Experiment gives unstrained ZrCl3 (C2/m) a volume of 40.84 Å³/atom (diffraction). At the LDA level, hexagonal ZrCl₃ [P6₃/mcm] (+0.8% biaxial strain in the (0001) plane) shows a V/N of 24.1 Å3/atom.
At the PET-OMAD-S (machine-learned potential) level, monoclinic ZrTa₂C₃ [P2₁/m] shows a V/N of 11.4 Å3/atom.
According to PBE, tetragonal PbSrTi₂O₆ [P4/mmm] (at 10 GPa) has a V/N of 11.7 Å3/atom.
Experimentally, unstrained MgSiO3 (R-3) has a volume of 8.75 Å³/atom (diffraction). At the PET-OMat-S (machine-learned potential) level, akimotoite (MgSiO₃) (-1.5% biaxial strain in the (0001) plane) shows a V/N of 8.9 Å3/atom.
According to PBEsol, Pb3ZrTi2O9 [Pmm2] has a V/N of 13.3 Å3/atom.
When WS2 (P63/mmc) is measured, the volume is 17.68 Å³/atom (diffraction). At the PET-OMat-S+D3(BJ) (machine-learned potential) level, hexagonal WS₂ [P6₃/mmc] shows a V/N of 17.6 Å3/atom.
In the lab, TiFe2Sn (Fm-3m) shows a volume of 13.96 Å³/atom (diffraction). At the PET-OMat-S+D3(BJ) (machine-learned potential) level, L21 TiFe₂Sn shows a V/N of 13.3 Å3/atom.
Experimentally, LaScO3 (Pnma) has a volume of 13.31 Å³/atom (diffraction). According to PBE, trigonal LaScO₃ [P3m1] has a V/N of 14.1 Å3/atom.
Experiment gives Al2O3 (C2/m) a volume of 9.37 Å³/atom (diffraction). At the MACE-MPA-0 (machine-learned potential) level, θ-Al₂O₃ shows a V/N of 9.7 Å3/atom.
At the PBE+D3(BJ) level, TiSn2PtS8 [P2/m] shows a V/N of 20.2 Å3/atom.
According to PBE+D3(BJ), monoclinic WPtS₄ [C2/m] has a V/N of 18.2 Å3/atom.
Experimentally, Cs2O (R-3m) has a volume of 33.10 Å³/atom (diffraction). According to SevenNet-l3i5+D3(BJ) (machine-learned potential), anti-CdCl2-type Cs₂O has a V/N of 34.4 Å3/atom.
At the PET-OMAD-S (machine-learned potential) level, monoclinic Hf₆CN₅ [C2/m] shows a V/N of 11.5 Å3/atom.
According to PET-OMat-S (machine-learned potential), rhombohedral BiAlS₃ [R3c] (at 1.5 GPa) has a V/N of 21.3 Å3/atom.
According to PBE, monoclinic HfCo₂PdSi₄ [Pm] (-1.5% biaxial strain in the (010) plane) has a V/N of 13.9 Å3/atom.
According to PBE, orthorhombic Mn₃Ti₂Si₃ [Ima2] has a V/N of 13.1 Å3/atom.
Experiment gives unstrained InAs (F-43m) a volume of 27.79 Å³/atom (diffraction). At the PBE+D3 level, wurtzite InAs (+1% biaxial strain in the (11-20) plane) shows a V/N of 29.1 Å3/atom.
In the lab, unstrained GaP (F-43m) shows a volume of 20.24 Å³/atom (diffraction). At the PBEsol level, wurtzite GaP [P6₃mc] (-0.5% uniaxial strain along [11-20]) shows a V/N of 20.0 Å3/atom.
According to PBEsol, trigonal BeCdNCl [P3m1] has a V/N of 17.2 Å3/atom.
At the LDA level, monoclinic SnSiO₄ [C2] shows a V/N of 17.3 Å3/atom.
At the PBE+D3 level, rhombohedral CsRbCl₂ [R3̄m] shows a V/N of 41.9 Å3/atom.
At the PBE level, SnGe [P63/mmc] shows a V/N of 25.0 Å3/atom.
According to Stillinger-Weber (force field), monoclinic Hg₄S₃Te [Cm] has a V/N of 27.0 Å3/atom.
At the PET-MAD-S 1.6 (machine-learned potential) level, CsTlBr2 [P-3m1] shows a V/N of 42.5 Å3/atom.
At the PBE+D3(BJ) level, hexagonal ReSSe [P6̄m2] shows a V/N of 17.8 Å3/atom.
As measured, Li (P63/mmc) has a volume of 21.34 Å³/atom (78 K, diffraction). At the LDA level, hexagonal Li [P6₃/mmc] shows a V/N of 19.1 Å3/atom.
At the PET-OMat-S (machine-learned potential) level, monoclinic Zn₂GeSiN₄ [Pc] shows a V/N of 11.1 Å3/atom.
According to PBEsol, Pd3Ni3GeSi2 [P-6] has a V/N of 12.6 Å3/atom.
According to PET-OMat-S (machine-learned potential), Co5PdGe2Si [Amm2] (at 3 GPa) has a V/N of 12.2 Å3/atom.
According to PET-OMAD-S (machine-learned potential), monoclinic Li₃V₃S₅Se [Cm] (+1.5% biaxial strain in the (001) plane) has a V/N of 14.8 Å3/atom.
According to AM05, CuAsSe2 [I-42d] has a V/N of 25.1 Å3/atom.
At the Stillinger-Weber (force field) level, monoclinic Hg₂ZnTe₃ [C2] (+1% biaxial strain in the (001) plane) (remark: doubtful: it relaxed to a cell whose proportions differ from the given one's by over 8%) shows a V/N of 29.5 Å3/atom.